{"formula": "monoclinic Na3FeF6", "experimental value": "Na3FeF6 (P21): volume 12.60 Å³/atom (diffraction)", "xc": "r²SCAN", "average volume per atom [Å3/atom]": 12}
{"formula": "TiMn2", "sg": "Fd-3m", "experimental value": "TiMn2 (P63/mmc): volume 13.38 Å³/atom (diffraction)", "xc": "GGA-PBE", "average volume per atom [Å3/atom]": 13}
{"formula": "Ta4VSi3", "sg": "I4/mcm", "xc": "GGA-PBE", "average volume per atom [Å3/atom]": 15}
{"formula": "SrYCo2O6", "sg": "Cm", "xc": "r²SCAN", "average volume per atom [Å3/atom]": 11}
{"formula": "VMo3O6", "sg": "R3", "xc": "r²SCAN+U+rVV10", "average volume per atom [Å3/atom]": 11}
{"formula": "MoMnCo4Ga2", "sg": "P4/mmm", "xc": "r²SCAN", "average volume per atom [Å3/atom]": 12}
{"formula": "C2H5NCl", "sg": "C2/m", "xc": "r²SCAN+D4", "average volume per atom [Å3/atom]": 11}
{"formula": "BeSnF4", "sg": "P2/c", "xc": "rev-vdW-DF2", "average volume per atom [Å3/atom]": 15}
{"formula": "Sr2CaGeH2", "sg": "Cmcm", "xc": "r²SCANh", "average volume per atom [Å3/atom]": 24}
{"formula": "SbTeBr", "sg": "Pnma", "xc": "r²SCAN+rVV10", "average volume per atom [Å3/atom]": 33}
{"formula": "TaPdSi", "sg": "Pnma", "xc": "r²SCAN", "average volume per atom [Å3/atom]": 15}
{"formula": "Na3TiCl6", "sg": "P21/c", "xc": "GGA-PBE", "average volume per atom [Å3/atom]": 24}
{"formula": "LaAcAg2As4", "sg": "Cm", "xc": "GGA-PBEsol", "average volume per atom [Å3/atom]": 23}
{"formula": "NaTi2Se3", "sg": "P-3m1", "xc": "r²SCAN", "average volume per atom [Å3/atom]": 21}
{"formula": "epsilon-TaN", "sg": "P-62m", "experimental value": "volume 11.34 Å³/atom (diffraction)", "xc": "r²SCAN", "average volume per atom [Å3/atom]": 11}
{"formula": "Rb2NiBr5", "sg": "P4/mmm", "xc": "r²SCAN+rVV10", "average volume per atom [Å3/atom]": 33}
{"formula": "LiAuTe", "sg": "P6_3mc", "case": "no spin", "xc": "r²SCAN", "average volume per atom [Å3/atom]": 22}
{"formula": "HClO", "sg": "P2_12_12_1", "xc": "r²SCAN+rVV10", "average volume per atom [Å3/atom]": 18}
{"formula": "Co2RhSn2", "sg": "Pmc21", "xc": "r²SCAN", "average volume per atom [Å3/atom]": 16}
{"formula": "LiCaN", "sg": "P4/nmm", "xc": "r²SCAN", "average volume per atom [Å3/atom]": 12}
{"formula": "SrPd3Ge2", "sg": "P6/mmm", "xc": "r²SCAN", "average volume per atom [Å3/atom]": 19}
{"formula": "CsAg2Sb2", "sg": "P4/mmm", "xc": "r²SCAN", "average volume per atom [Å3/atom]": 32}
{"formula": "CuMnFeO4", "sg": "Imma", "xc": "r²SCAN+U", "average volume per atom [Å3/atom]": 10}
{"formula": "KNbW2Se6", "sg": "P-62m", "xc": "r²SCAN+rVV10", "average volume per atom [Å3/atom]": 25}
{"formula": "RbPbSb", "sg": "Imm2", "xc": "HSEsol", "average volume per atom [Å3/atom]": 36}
{"formula": "Li7TmPt2", "sg": "P6/mmm", "xc": "r²SCAN", "average volume per atom [Å3/atom]": 17}
{"formula": "CsRbNb2Cl6", "sg": "Fm-3m", "xc": "r²SCAN+rVV10", "average volume per atom [Å3/atom]": 27}
{"formula": "cubic Rb2TeI6", "xc": "GGA-PBE", "average volume per atom [Å3/atom]": 47}
{"formula": "WOBr3", "sg": "P4_2/mnm", "xc": "r²SCAN+rVV10", "average volume per atom [Å3/atom]": 25}
{"formula": "Na3YBr6", "sg": "P-31c", "xc": "GGA-PBE", "average volume per atom [Å3/atom]": 33}
{"formula": "AuBe5", "sg": "F-43m", "experimental value": "volume 9.44 Å³/atom (diffraction)", "xc": "GGA-PBE", "average volume per atom [Å3/atom]": 10}
{"formula": "LuTeF", "sg": "Pnma", "xc": "r²SCAN+rVV10", "average volume per atom [Å3/atom]": 23}